Computed values

triclinic Ta₃Mn₈Al in P1 was studied in r2SCAN, where its V/N equals 13.8 Å³ per atom.

Within r2SCANh, tetragonal SiS₂ is found to have a V/N of 22.2 Å³ per atom. Measurements on it find a volume of 21.34 Å³/atom (diffraction).

EuGaSi in P63/mmc was studied in r2SCAN, where its V/N equals 22.1 Å³ per atom.

Within PBEsol, natisite-type Li₂VSiO₅ is found to have a V/N of 9.9 Å³ per atom. Experiment gives it a volume of 9.98 Å³/atom (293 K, diffraction).

hexagonal PaRh₆GaAs₃ in P6̄m2 was studied in r2SCAN, where its V/N equals 15.6 Å³ per atom.

Within r2SCAN+U, triclinic BaV₂O₅(OH) in P1 is found to have a V/N of 14.3 Å³ per atom.

Within r2SCAN, tetragonal CeCo₂P₂ in P4/nmm is found to have a V/N of 14.2 Å³ per atom.

Within r2SCAN+rVV10, monoclinic EuInBS₃ in C2/m is found to have a V/N of 24.0 Å³ per atom.

orthorhombic FeVO₃ in Cmcm was studied in r2SCAN+U, where its V/N equals 14.4 Å³ per atom.

hexagonal ZrIr₃B₄ in P6₃/m was studied in r2SCAN, where its V/N equals 11.0 Å³ per atom.

hexagonal KCuAs in P6₃/mmc was studied in r2SCAN, where its V/N equals 24.6 Å³ per atom.

gaspéite (NiCO₃) was studied in r2SCAN, where its V/N equals 8.9 Å³ per atom. Experiment gives it a volume of 9.05 Å³/atom (diffraction).

Within r2SCAN, orthorhombic CdSiN₂ in Pna2₁ is found to have a V/N of 11.8 Å³ per atom.

rhombohedral MgInF₃ in R3̄ was studied in r2SCAN+rVV10, where its V/N equals 16.1 Å³ per atom.

Within r2SCAN, rhombohedral Ba₄Pt₇Si₂ in R3̄m is found to have a V/N of 22.7 Å³ per atom.

Within HSEsol, CuPt-ordered Ga2AsP in R3m is found to have a V/N of 21.1 Å³ per atom.